With PBEsol, we obtain for WMoSi4 in #3 (remark: without LO-TO splitting) a highest Γ-point phonon frequency of 452 cm-1.

With optB88-vdW, we obtain for gamma-GaSe in #160 (+1% biaxial strain in the (0001) plane) a calculated E_g (direct) of 0.281 eV. Experiment gives unstrained GaSe (R3m) a band gap of 2.0 eV.